Simulation summary

Compound & Space group & System & Functional & Remark & Result & measured \\
\hline
KNa2Cl3 & Immm & +1% uniaxial strain along [100] & AM05 & - & calculated direct band gap 4.985 eV & - \\
zinc blende Si0.5Ge0.5 & F-43m & +1.5% biaxial strain in the (001) plane, other dimensions held & PBE & without LO-TO splitting & maximum zone-center phonon frequency (no LO-TO splitting) 388 cm-1 & Si0.5Ge0.5 (diamond-type random alloy, Fd-3m): highest zone-centre phonon = 490 cm⁻¹ (film, 300 K, Raman scattering) \\
Li3TaO4 & Pmn21 & - & BLYP & - & heat of formation -2.7 eV per atom & - \\
MoP2 & C2/m & -1% uniaxial strain along [010] & PBEsol & - & atomic volume 14 Å³/atom & - \\